| Crystal | Space group | expt. | Method | Remark | Formation energy [eV per atom] |
|---|---|---|---|---|---|
| titanium chromium antimonide TiCrSb2 | P-3m1, trigonal | - | r2SCAN | doubtful: it includes the strain energy of another functional's geometry | -0.32 |
| gallium aluminum nitride GaAlN2 | P3m1, trigonal | - | PET-OMat-S (machine-learned potential) | - | -0.98 |
| sapphire (aluminum(III) oxide) | - | formation enthalpy = -1675.7 kJ/mol (corundum, single crystal, 298.15 K, combustion calorimetry) | PBEsol | - | -3.10 |
| intermetallic Zr3Cu4Pb2 | P-62m, hexagonal | - | PBEsol | - | -0.13 |
| Cs2SiCl6 | Fm-3m, cubic | - | r2SCAN | - | -1.79 |
| diindium trioxide | C2/m, monoclinic | In2O3 (Ia-3): formation enthalpy = -930.9 kJ/mol (298 K) | PBE | doubtful: it includes the strain energy of another functional's geometry | -1.49 |
| HfZrS3Te | P3m1, trigonal | - | PBE+D3(BJ) | - | -1.47 |
| intermetallic BaPb | Cmcm, orthorhombic | formation enthalpy = -150 kJ/mol | PBEsol | doubtful: it includes the strain energy of another functional's geometry | -0.62 |
| nitratine (nitrate of soda) | R-3c, rhombohedral | formation enthalpy = -467.9 kJ/mol (298 K) | PBE | - | -0.96 |
| TaNbP2 | Imm2 | - | AM05 | doubtful: it includes the strain energy of another functional's geometry | -1.06 |
| alpha-quartz germanium(IV) oxide | P3221, trigonal | formation enthalpy = -131.7 kcal/mol, or -1.904 eV/atom (quartz type) | PBEsol | - | -1.70 |
| Al2InB3SbAs5 | Cm | - | PBEsol | - | 0.11 |
| B33 HfNi | - | formation enthalpy = -96.7 kJ/mol (by direct synthesis calorimetry) | SevenNet-l3i5 (machine-learned potential) | - | -0.54 |
| cesium rubidium cadmium arsenide CsRbCd8As6 | P2/m, monoclinic | - | PBE | - | -0.27 |
| rutile-type zirconium(IV) oxide | P42/mnm, tetragonal | ZrO2 (P21/c): formation enthalpy = -1101 kJ/mol (at 298.15 K) | SevenNet-0 (machine-learned potential) | - | -3.33 |
| mercury aluminum indium selenide Hg2AlIn3Se8 | C2, monoclinic | - | PET-OMAD-S (machine-learned potential) | - | -0.49 |